Crystal; Symmetry; Case; experimental value; Method; Remark; Result
AgCu2Bi4; R-3m; at 3 GPa; -; HSE06; -; volume 23.7 Å^3/atom
Li4H16PN3C4O12; P1; -; -; r2SCAN+rVV10; doubtful: it includes the strain energy of another functional's geometry; formation enthalpy -0.78 eV/atom
Lu2O; P-3m1; -; -; SCAN+rVV10; -; formation enthalpy -1.99 eV/atom
Cd5Zn2S6Se; R3m; -2% uniaxial strain along [0001]; -; PBEsol; -; calculated band gap E_g 1.10 eV
ZrTi5Fe4Cu2; I4/mmm; -; -; EAM (force field); -; volume 14.5 Å^3/atom
HfCl4; P2/c; -2% biaxial strain in the (001) plane; -; rev-vdW-DF2; -; "maximum distance from Cl to its first-shell neighbors 2.647 Å; out-of-plane strain ε_⊥ for the (001) orientation 1.108 %"
Cr2N; P42/mnm; -; Cr2N (P-31m): volume 9.97 Å³/atom (diffraction); PET-OMat-S (machine-learned potential); -; volume 9.8 Å^3/atom
Nb3Cr3C2N4; P3m1; -; -; MS-B86bl; -; total magnetic moment per atom 0.56 μB per atom
Mo2VReTe8; Imm2; +1% biaxial strain in the (010) plane; -; r2SCAN+rVV10; -; "maximum distance from Re to its first-shell neighbors 2.701 Å; out-of-plane strain ε_⊥ for the (010) orientation -0.558 %"
FeSnPb; Ima2; -; -; PBEsol; -; formation enthalpy 0.14 eV/atom
Ba2MgN6C6O6; R-3; -; -; PBEsol; -; CBM effective mass 1.56 m₀
ordered ScAs0.5Sb0.5; R-3m; +0.75% biaxial strain in the (10-10) plane; -; PET-OMAD-S (machine-learned potential); -; volume 22.2 Å^3/atom
CdZnO2; P3m1; +0.5% uniaxial strain along [1-100]; -; PBEsol+D3; -; calculated band gap E_g 0.00 eV
Pt3Au3NiSn; Amm2; -; -; SevenNet-l3i5 (machine-learned potential); -; volume 16.7 Å^3/atom
V2AuAl; I4/mmm; -; -; PBEsol; -; volume 14.1 Å^3/atom
Zr2CoPtCu2Al2; P-4m2; -; -; HSE06; -; volume 15.1 Å^3/atom